Relaxed structures from a DFT study of interstitial Fe in LaAlO3 (R-3c)

They can include metastable forms and reference structures, such as a clean host or a free molecule. Learned potentials proposed many of the starting structures, and made any amorphous part.

A periodic cell (Al16FeLa16O48, charge +1, net moment 3 μB), relaxed in HSE06:
81
Lattice="-5.3688 3.0997 8.7405 -5.3688 -3.0997 -8.7405 0 -6.1993 8.7405" pbc="T T T"
La -5.366 -3.127 -5.457
Al -8.029 -1.581 -4.377
O -5.286 -4.596 -3.36
O -4.097 -2.159 -3.289
O -6.803 -2.399 -3.191
Al -5.375 -3.121 -2.211
La -2.306 -1.324 -1.397
O -3.906 -3.908 -1.229
La -5.346 -6.192 -1.094
O -6.608 -4.053 -1.053
La -8.044 -1.568 -1.091
O -5.51 -1.577 -1.054
Fe -4.02 -2.336 -0.004
O -5.284 -7.692 1.003
O -8.068 -3.061 1.035
O -2.529 -3.095 1.047
O -1.432 -0.618 1.045
O -4.146 -5.281 1.091
O -6.825 -0.634 1.092
O -6.863 -5.508 1.221
O -9.511 -0.823 1.196
O -4.134 -0.764 1.221
La -5.733 -3.348 1.39
Al -5.368 -6.266 2.204
Al -2.664 -1.551 2.203
Al -8.106 -1.525 2.204
O -3.916 -6.916 3.186
O -1.237 -2.272 3.183
O -6.594 -7.182 3.295
La -8.132 -4.69 3.337
La -2.681 -4.648 3.253
O -9.319 -2.487 3.3
O -3.944 -2.511 3.281
O -6.674 -2.259 3.276
O -8.167 -0.054 3.345
La -5.366 -0.023 3.277
O -5.498 -4.735 3.388
O -2.754 -0.076 3.352
Al -5.361 -3.114 4.428
Al -0.011 -3.091 4.369
O -2.542 -6.137 5.345
O -7.966 -6.151 5.379
O -1.445 -3.691 5.437
La -2.671 -1.551 5.449
O -5.242 -1.519 5.388
O -4.088 0.912 5.433
La -5.359 -6.22 5.482
O -4.124 -3.956 5.546
O -9.49 -3.945 5.545
O -6.805 -3.713 5.484
La -8.045 -1.548 5.453
O -6.734 0.687 5.456
Al -2.672 -4.606 6.529
Al -5.303 -0.047 6.529
Al -8.03 -4.654 6.575
O -1.176 -5.364 7.512
O -3.898 -0.75 7.536
O -3.892 -5.593 7.642
O -6.589 -5.37 7.557
La -5.36 -3.12 7.644
O -6.582 -0.941 7.641
O -9.252 -5.59 7.674
O -8.126 -3.176 7.738
O -2.756 -3.179 7.731
O -5.34 1.488 7.697
Al -5.386 -6.17 8.739
Al -8.023 -1.602 8.734
Al -2.729 -1.595 8.717
Al -10.679 -6.178 8.756
O -5.282 -4.595 9.735
La -8.045 -4.657 9.829
La -2.696 -4.678 9.824
O -4.157 -2.18 9.799
La -5.365 -0.001 9.826
O -6.82 -2.401 9.916
Al -5.378 -3.118 10.898
O -3.918 -3.826 11.928
O -6.604 -4.057 11.989
O -5.443 -1.621 12.094
Al -8.048 -4.659 13.045
La -5.276 -3.083 14.136

A periodic cell (Al16FeLa16O48, charge +1, net moment 1 μB), relaxed in HSE06 with forces of up to 0.18 eV/Å left:
81
Lattice="-5.3688 3.0997 8.7405 -5.3688 -3.0997 -8.7405 0 -6.1993 8.7405" pbc="T T T"
La -5.361 -3.117 -5.464
Al -8.034 -1.574 -4.378
O -5.271 -4.599 -3.351
O -4.106 -2.159 -3.3
O -6.804 -2.391 -3.184
Al -5.378 -3.119 -2.215
La -2.342 -1.366 -1.364
O -3.901 -3.825 -1.197
La -5.354 -6.201 -1.091
O -6.61 -4.06 -1.065
La -8.051 -1.569 -1.094
O -5.47 -1.618 -1.017
Fe -4.02 -2.336 -0.004
O -5.283 -7.689 1.001
O -8.069 -3.057 1.028
O -2.57 -3.054 1.01
O -4.139 -5.278 1.085
O -6.823 -0.635 1.089
O -1.43 -0.613 1.057
O -6.858 -5.505 1.214
O -9.509 -0.819 1.196
O -4.138 -0.847 1.19
La -5.697 -3.307 1.356
Al -5.367 -6.249 2.198
Al -2.661 -1.553 2.207
Al -8.101 -1.53 2.202
O -3.915 -6.916 3.181
O -1.235 -2.282 3.176
O -6.593 -7.178 3.292
La -8.118 -4.688 3.328
La -2.682 -4.656 3.262
O -9.315 -2.489 3.299
O -3.933 -2.513 3.292
O -6.669 -2.253 3.277
O -8.166 -0.053 3.342
O -2.768 -0.074 3.344
La -5.368 -0.019 3.284
O -5.489 -4.732 3.387
Al -5.361 -3.115 4.421
Al -0.005 -3.098 4.37
O -2.55 -6.139 5.346
O -7.965 -6.148 5.375
O -1.446 -3.693 5.44
O -5.243 -1.52 5.39
O -4.093 0.917 5.433
La -5.359 -6.217 5.47
O -9.494 -3.947 5.548
O -6.804 -3.715 5.483
La -8.039 -1.554 5.451
La -2.68 -1.553 5.456
O -6.739 0.68 5.455
O -4.124 -3.956 5.552
Al -2.672 -4.622 6.535
Al -5.307 -0.043 6.531
Al -8.035 -4.655 6.568
O -1.181 -5.366 7.518
O -3.899 -0.753 7.536
O -3.901 -5.593 7.647
O -6.591 -5.387 7.555
La -5.355 -3.118 7.642
O -6.585 -0.937 7.643
O -9.253 -5.589 7.675
O -8.136 -3.159 7.726
O -2.757 -3.182 7.732
O -5.339 1.484 7.704
Al -5.383 -6.181 8.738
Al -8.025 -1.591 8.735
Al -2.721 -1.591 8.722
Al -10.687 -6.181 8.751
O -5.272 -4.613 9.747
La -8.054 -4.651 9.831
La -2.684 -4.671 9.826
O -4.155 -2.183 9.799
La -5.358 -0.005 9.825
O -6.817 -2.385 9.918
Al -5.373 -3.117 10.905
O -3.915 -3.825 11.925
O -6.604 -4.057 11.989
O -5.443 -1.623 12.098
Al -8.047 -4.657 13.052
La -5.29 -3.085 14.145

A periodic cell (Al16FeLa16O48, net moment 2 μB), relaxed in HSE06:
81
Lattice="-5.3688 3.0997 8.7405 -5.3688 -3.0997 -8.7405 0 -6.1993 8.7405" pbc="T T T"
La -5.374 -3.111 -5.458
Al -8.041 -1.565 -4.375
O -5.289 -4.588 -3.37
O -4.112 -2.162 -3.298
O -6.814 -2.397 -3.208
Al -5.385 -3.111 -2.212
La -2.41 -1.38 -1.319
O -3.934 -3.939 -1.246
La -5.353 -6.18 -1.088
O -6.631 -4.045 -1.083
La -8.05 -1.564 -1.091
O -5.553 -1.545 -1.102
Fe -4.027 -2.326 -0.001
O -5.281 -7.685 1.002
O -8.06 -3.044 1.025
O -4.128 -5.292 1.098
O -2.501 -3.108 1.099
O -6.818 -0.619 1.095
O -1.423 -0.607 1.08
O -6.851 -5.495 1.203
O -9.504 -0.81 1.191
O -4.12 -0.714 1.243
La -5.644 -3.272 1.316
Al -5.372 -6.24 2.198
Al -8.096 -1.525 2.199
Al -2.669 -1.542 2.209
O -3.927 -6.913 3.192
O -1.24 -2.256 3.205
O -6.608 -7.162 3.284
La -8.105 -4.673 3.315
La -2.691 -4.64 3.251
O -9.318 -2.491 3.29
O -3.942 -2.49 3.295
O -6.673 -2.246 3.275
O -8.174 -0.047 3.344
La -5.37 -0.017 3.279
O -5.494 -4.722 3.386
O -2.766 -0.065 3.368
Al -5.369 -3.102 4.416
Al -0.013 -3.088 4.372
O -7.958 -6.139 5.378
O -2.56 -6.13 5.352
O -5.249 -1.506 5.394
O -4.104 0.938 5.447
La -5.363 -6.212 5.487
O -9.498 -3.937 5.545
O -4.127 -3.939 5.545
O -6.81 -3.704 5.481
O -1.446 -3.69 5.454
La -8.053 -1.536 5.458
La -2.68 -1.542 5.455
O -6.75 0.694 5.462
Al -2.683 -4.612 6.539
Al -5.327 -0.027 6.539
Al -8.043 -4.645 6.57
O -1.203 -5.357 7.534
O -3.919 -0.743 7.546
O -3.926 -5.56 7.639
O -6.609 -5.349 7.57
La -5.369 -3.111 7.649
O -6.604 -0.934 7.643
O -9.275 -5.588 7.659
O -8.137 -3.173 7.74
O -2.773 -3.167 7.735
O -5.363 1.492 7.713
Al -5.384 -6.169 8.737
Al -8.039 -1.583 8.741
Al -2.723 -1.574 8.726
Al -10.7 -6.178 8.752
O -5.286 -4.579 9.739
La -2.701 -4.672 9.825
La -8.054 -4.642 9.829
O -4.148 -2.164 9.819
La -5.372 0.012 9.829
O -6.814 -2.403 9.908
Al -5.38 -3.107 10.909
O -3.925 -3.816 11.933
O -6.613 -4.048 11.997
O -5.465 -1.613 12.1
Al -8.054 -4.651 13.062
La -5.318 -3.079 14.163

A periodic cell (Al16FeLa16O48, charge +2, net moment 2 μB), relaxed in DD-RSH-CAM:
81
Lattice="-5.3688 3.0997 8.7405 -5.3688 -3.0997 -8.7405 0 -6.1993 8.7405" pbc="T T T"
La -5.355 -3.123 -5.462
Al -8.028 -1.585 -4.378
O -5.278 -4.595 -3.337
O -4.082 -2.162 -3.289
O -6.789 -2.378 -3.177
Al -5.38 -3.119 -2.216
La -2.249 -1.281 -1.443
O -3.917 -3.793 -1.153
La -5.355 -6.202 -1.097
La -8.049 -1.565 -1.09
O -6.617 -4.046 -1.043
O -5.418 -1.633 -0.996
Fe -4.02 -2.336 -0.004
O -5.297 -7.692 1.002
O -8.092 -3.072 1.047
O -2.621 -3.039 0.989
O -1.422 -0.627 1.035
O -4.152 -5.281 1.096
O -4.122 -0.879 1.145
O -6.812 -0.66 1.095
O -6.872 -5.512 1.229
O -9.499 -0.813 1.191
La -5.79 -3.392 1.435
Al -5.366 -6.279 2.208
Al -2.66 -1.554 2.208
Al -8.114 -1.521 2.208
O -3.923 -6.927 3.185
O -1.25 -2.294 3.169
O -6.599 -7.184 3.296
La -2.678 -4.653 3.265
O -9.337 -2.464 3.301
O -3.958 -2.51 3.281
O -6.693 -2.277 3.291
O -8.148 -0.055 3.345
O -2.761 -0.077 3.329
La -5.368 -0.017 3.28
La -8.163 -4.696 3.358
O -5.496 -4.743 3.398
Al -5.361 -3.114 4.443
Al -0.012 -3.088 4.37
O -2.544 -6.128 5.334
O -7.982 -6.152 5.38
O -1.44 -3.687 5.437
O -5.261 -1.518 5.388
O -6.715 0.704 5.442
O -4.071 0.89 5.432
La -5.361 -6.218 5.468
O -9.482 -3.936 5.54
O -4.116 -3.944 5.547
O -6.792 -3.726 5.501
La -8.04 -1.555 5.453
La -2.684 -1.55 5.454
Al -2.673 -4.592 6.525
Al -5.295 -0.051 6.525
Al -8.029 -4.651 6.577
O -1.167 -5.36 7.504
O -3.91 -0.76 7.542
O -3.887 -5.592 7.636
O -6.591 -5.407 7.556
La -5.36 -3.113 7.643
O -6.596 -0.913 7.638
O -9.248 -5.569 7.682
O -2.743 -3.18 7.731
O -8.13 -3.147 7.726
O -5.316 1.499 7.686
Al -5.381 -6.179 8.735
Al -8.027 -1.593 8.738
Al -2.742 -1.602 8.713
Al -10.667 -6.17 8.76
O -5.278 -4.625 9.747
La -8.047 -4.659 9.829
La -2.684 -4.67 9.829
O -4.16 -2.202 9.792
La -5.36 -0.007 9.823
O -6.817 -2.365 9.916
Al -5.379 -3.121 10.896
O -3.927 -3.836 11.933
O -6.616 -4.046 11.971
O -5.427 -1.62 12.094
Al -8.047 -4.658 13.031
La -5.245 -3.076 14.115

A periodic cell (Al16FeLa16O48, charge +2, net moment 4 μB), relaxed in DD-RSH-CAM:
81
Lattice="-5.3688 3.0997 8.7405 -5.3688 -3.0997 -8.7405 0 -6.1993 8.7405" pbc="T T T"
La -5.358 -3.123 -5.461
Al -8.026 -1.587 -4.377
O -5.285 -4.598 -3.345
O -4.086 -2.164 -3.293
O -6.794 -2.39 -3.188
Al -5.389 -3.126 -2.232
La -2.232 -1.273 -1.456
O -3.915 -3.84 -1.191
La -5.35 -6.198 -1.097
La -8.048 -1.567 -1.093
O -6.617 -4.047 -1.044
O -5.463 -1.612 -1.028
Fe -4.02 -2.336 -0.004
O -5.293 -7.691 1.004
O -8.089 -3.073 1.05
O -2.577 -3.06 1.02
O -1.423 -0.625 1.036
O -4.153 -5.274 1.093
O -6.815 -0.653 1.092
O -6.874 -5.51 1.23
O -9.499 -0.814 1.19
O -4.125 -0.832 1.184
La -5.807 -3.399 1.448
Al -5.366 -6.281 2.209
Al -8.114 -1.52 2.207
Al -2.65 -1.546 2.224
O -3.922 -6.922 3.185
O -1.245 -2.282 3.18
O -6.599 -7.181 3.297
La -2.679 -4.651 3.259
O -9.333 -2.467 3.302
O -3.954 -2.508 3.285
O -6.693 -2.276 3.289
O -8.15 -0.052 3.341
O -2.754 -0.074 3.337
La -5.366 -0.019 3.279
La -8.167 -4.699 3.361
O -5.502 -4.741 3.396
Al -5.36 -3.114 4.444
Al -0.013 -3.085 4.37
O -2.537 -6.131 5.337
O -7.977 -6.155 5.384
O -1.441 -3.69 5.436
O -5.258 -1.521 5.391
O -6.715 0.703 5.443
O -4.075 0.893 5.431
La -5.361 -6.22 5.475
O -9.481 -3.939 5.537
O -4.118 -3.95 5.547
O -6.797 -3.725 5.495
La -8.042 -1.553 5.453
La -2.682 -1.55 5.453
Al -2.673 -4.591 6.524
Al -5.294 -0.053 6.525
Al -8.027 -4.651 6.58
O -1.166 -5.361 7.502
O -3.909 -0.759 7.542
O -3.886 -5.598 7.64
O -6.59 -5.39 7.56
La -5.362 -3.113 7.644
O -6.593 -0.92 7.641
O -9.248 -5.572 7.68
O -8.127 -3.156 7.729
O -2.747 -3.181 7.729
O -5.319 1.501 7.683
Al -5.392 -6.164 8.738
Al -8.017 -1.608 8.735
Al -2.744 -1.604 8.712
Al -10.664 -6.168 8.761
O -5.281 -4.616 9.744
La -8.046 -4.659 9.829
La -2.69 -4.673 9.83
O -4.16 -2.199 9.794
La -5.361 -0.005 9.826
O -6.818 -2.382 9.913
Al -5.381 -3.121 10.893
O -3.927 -3.833 11.936
O -6.612 -4.046 11.978
O -5.431 -1.617 12.089
Al -8.048 -4.658 13.029
La -5.241 -3.073 14.112

A periodic cell (Al16FeLa16O48, charge +1, net moment 1 μB), relaxed in DD-RSH-CAM:
81
Lattice="-5.3688 3.0997 8.7405 -5.3688 -3.0997 -8.7405 0 -6.1993 8.7405" pbc="T T T"
La -5.366 -3.117 -5.461
Al -8.031 -1.58 -4.377
O -5.288 -4.596 -3.353
O -4.096 -2.164 -3.301
O -6.796 -2.388 -3.188
Al -5.372 -3.118 -2.208
La -2.31 -1.35 -1.389
O -3.902 -3.849 -1.211
La -5.348 -6.191 -1.092
O -6.615 -4.053 -1.058
La -8.043 -1.57 -1.09
O -5.476 -1.609 -1.03
Fe -4.02 -2.336 -0.004
O -5.294 -7.687 1
O -8.078 -3.06 1.035
O -2.563 -3.063 1.022
O -1.424 -0.62 1.049
O -4.142 -5.28 1.086
O -6.824 -0.645 1.093
O -6.86 -5.502 1.218
O -9.507 -0.812 1.196
O -4.138 -0.823 1.203
La -5.729 -3.321 1.381
Al -5.368 -6.257 2.2
Al -2.667 -1.555 2.2
Al -8.111 -1.523 2.205
O -3.919 -6.921 3.178
O -1.243 -2.284 3.18
O -6.599 -7.171 3.295
La -8.131 -4.69 3.338
La -2.684 -4.65 3.256
O -9.327 -2.474 3.3
O -3.943 -2.509 3.294
O -6.679 -2.262 3.282
O -8.157 -0.052 3.343
O -2.751 -0.076 3.345
La -5.364 -0.02 3.277
O -5.483 -4.731 3.387
Al -5.359 -3.116 4.432
Al -0.009 -3.093 4.369
O -2.556 -6.14 5.346
O -7.977 -6.152 5.38
O -1.441 -3.699 5.438
O -5.252 -1.521 5.39
O -4.082 0.902 5.433
La -5.356 -6.221 5.477
O -9.487 -3.938 5.545
O -6.797 -3.726 5.488
La -8.043 -1.553 5.456
La -2.675 -1.553 5.453
O -6.729 0.689 5.45
O -4.12 -3.951 5.554
Al -2.672 -4.614 6.532
Al -5.297 -0.05 6.527
Al -8.032 -4.653 6.573
O -1.18 -5.37 7.515
O -3.902 -0.761 7.537
O -3.898 -5.592 7.647
O -6.594 -5.392 7.559
La -5.358 -3.118 7.644
O -6.584 -0.927 7.64
O -9.254 -5.578 7.677
O -8.12 -3.161 7.73
O -2.746 -3.185 7.733
O -5.33 1.488 7.697
Al -5.383 -6.188 8.742
Al -8.025 -1.584 8.731
Al -2.728 -1.596 8.718
Al -10.681 -6.176 8.755
O -5.288 -4.611 9.743
La -8.051 -4.653 9.828
La -2.69 -4.683 9.825
O -4.153 -2.195 9.796
La -5.366 -0.004 9.823
O -6.815 -2.38 9.914
Al -5.376 -3.119 10.9
O -3.922 -3.833 11.928
O -6.611 -4.047 11.985
O -5.432 -1.62 12.093
Al -8.049 -4.656 13.041
La -5.277 -3.081 14.136

A periodic cell (Al16FeLa16O48, charge +1, net moment 3 μB), relaxed in DD-RSH-CAM:
81
Lattice="-5.3688 3.0997 8.7405 -5.3688 -3.0997 -8.7405 0 -6.1993 8.7405" pbc="T T T"
La -5.367 -3.124 -5.457
Al -8.028 -1.584 -4.376
O -5.296 -4.595 -3.358
O -4.092 -2.167 -3.293
O -6.797 -2.394 -3.19
Al -5.374 -3.121 -2.209
La -2.291 -1.317 -1.407
O -3.908 -3.918 -1.229
La -5.343 -6.187 -1.091
O -6.614 -4.047 -1.051
La -8.038 -1.57 -1.09
O -5.503 -1.575 -1.055
Fe -4.02 -2.336 -0.004
O -5.293 -7.693 1.004
O -8.077 -3.063 1.04
O -2.537 -3.098 1.048
O -1.425 -0.625 1.043
O -4.145 -5.29 1.091
O -6.825 -0.639 1.092
O -6.863 -5.504 1.223
O -9.507 -0.816 1.195
O -4.132 -0.755 1.222
La -5.748 -3.355 1.399
Al -5.368 -6.27 2.206
Al -2.665 -1.551 2.201
Al -8.109 -1.522 2.205
O -3.92 -6.922 3.186
La -2.682 -4.646 3.247
O -1.243 -2.278 3.182
O -6.599 -7.173 3.298
La -8.14 -4.692 3.343
O -9.325 -2.477 3.3
O -3.948 -2.505 3.285
O -6.682 -2.267 3.279
O -8.159 -0.052 3.343
O -2.744 -0.077 3.35
La -5.365 -0.025 3.275
O -5.491 -4.734 3.387
Al -5.361 -3.113 4.432
Al -0.011 -3.088 4.368
O -2.549 -6.137 5.346
O -7.975 -6.153 5.38
O -1.44 -3.699 5.435
O -5.25 -1.52 5.39
La -2.672 -1.549 5.449
O -4.083 0.904 5.432
La -5.358 -6.224 5.486
O -9.487 -3.938 5.544
O -4.119 -3.949 5.546
O -6.8 -3.724 5.483
La -8.044 -1.546 5.457
O -6.727 0.695 5.454
Al -2.672 -4.601 6.527
Al -5.299 -0.05 6.528
Al -8.029 -4.653 6.576
O -1.176 -5.367 7.509
O -3.902 -0.756 7.538
O -3.894 -5.583 7.641
O -6.592 -5.377 7.558
La -5.362 -3.117 7.645
O -6.583 -0.933 7.641
O -9.255 -5.581 7.675
O -8.115 -3.176 7.737
O -2.747 -3.179 7.729
O -5.331 1.491 7.693
Al -5.386 -6.169 8.74
Al -8.022 -1.603 8.733
Al -2.733 -1.597 8.716
Al -10.676 -6.175 8.757
O -5.293 -4.596 9.736
La -8.045 -4.656 9.829
La -2.697 -4.684 9.823
O -4.154 -2.19 9.799
La -5.37 -0.002 9.823
O -6.816 -2.395 9.915
Al -5.379 -3.119 10.897
O -3.922 -3.834 11.929
O -6.608 -4.048 11.99
O -5.433 -1.619 12.093
Al -8.048 -4.659 13.041
La -5.269 -3.081 14.13

A periodic cell (Al16FeLa16O48), relaxed in DD-RSH-CAM:
81
Lattice="-5.3688 3.0997 8.7405 -5.3688 -3.0997 -8.7405 0 -6.1993 8.7405" pbc="T T T"
La -5.375 -3.111 -5.457
O -5.291 -4.585 -3.362
O -4.104 -2.167 -3.297
O -6.805 -2.382 -3.201
Al -5.374 -3.103 -2.193
La -2.414 -1.38 -1.314
O -3.938 -3.899 -1.214
La -5.354 -6.179 -1.087
O -6.637 -4.04 -1.081
La -8.044 -1.564 -1.091
O -5.512 -1.564 -1.073
Fe -4.027 -2.326 -0.002
O -5.29 -7.685 1.002
O -8.068 -3.045 1.024
O -4.125 -5.301 1.101
O -2.542 -3.088 1.07
O -6.816 -0.629 1.098
O -1.417 -0.613 1.078
O -6.849 -5.493 1.202
O -9.5 -0.803 1.192
O -4.116 -0.754 1.211
La -5.639 -3.272 1.313
Al -5.372 -6.241 2.199
Al -8.097 -1.526 2.201
Al -2.68 -1.55 2.19
O -3.932 -6.924 3.192
La -2.692 -4.64 3.25
O -1.249 -2.27 3.198
O -6.613 -7.159 3.283
La -8.106 -4.671 3.317
O -9.327 -2.481 3.29
O -3.949 -2.487 3.295
O -6.678 -2.253 3.277
O -8.166 -0.05 3.346
La -5.368 -0.018 3.274
O -5.484 -4.725 3.388
O -2.763 -0.067 3.359
Al -5.37 -3.101 4.417
Al -0.012 -3.088 4.373
Al -2.673 1.535 4.365
O -2.571 -6.127 5.349
O -7.968 -6.137 5.375
O -5.258 -1.504 5.391
O -4.096 0.929 5.447
La -5.364 -6.213 5.485
O -9.495 -3.929 5.547
O -4.122 -3.928 5.546
O -6.804 -3.71 5.486
O -1.443 -3.692 5.453
La -8.054 -1.536 5.465
La -2.682 -1.538 5.454
O -6.745 0.701 5.46
Al -2.682 -4.611 6.538
Al -5.325 -0.027 6.537
Al -8.043 -4.644 6.57
O -1.206 -5.358 7.536
O -3.923 -0.751 7.546
O -3.93 -5.55 7.636
O -6.613 -5.368 7.57
O -6.608 -0.923 7.638
O -9.276 -5.58 7.661
O -8.131 -3.163 7.737
O -2.765 -3.167 7.735
La -5.371 -3.111 7.65
O -5.355 1.491 7.714
Al -5.374 -6.188 8.736
Al -8.049 -1.564 8.743
Al -2.724 -1.574 8.726
Al -10.699 -6.178 8.752
O -5.291 -4.589 9.741
La -2.699 -4.675 9.825
La -8.054 -4.638 9.828
O -4.145 -2.173 9.818
La -5.38 0.009 9.826
O -6.809 -2.383 9.908
Al -5.38 -3.108 10.908
O -3.929 -3.824 11.932
O -6.619 -4.042 11.992
O -5.455 -1.615 12.104
Al -8.053 -4.651 13.061
La -5.316 -3.081 14.163
